Computed values

* Cs$_{3}$Bi$_{2}$Br$_{9}$ in P$\bar{3}$m1, r2SCAN+rVV10 optimized structure: DD-r2SCANH with spin-orbit coupling computed least direct gap 3.26 eV; vs measured: band gap 2.56 eV (undoped)
* Bi$_{6}$Cu$_{3}$S$_{10}$I in Pnma: GGA-PBEsol volume 23 Å³ per atom; vs measured: volume 23.98 Å³/atom (296 K, diffraction)
* hausmannite (Mn$_{3}$O$_{4}$): PBEsol+U, on the crystal relaxed again in that (remark: the highest of several in any direction) LO phonon at Γ 676 cm⁻¹
* hexagonal NbSi$_{2}$: optB86b-vdW magnetic moment 0.0 μB per atom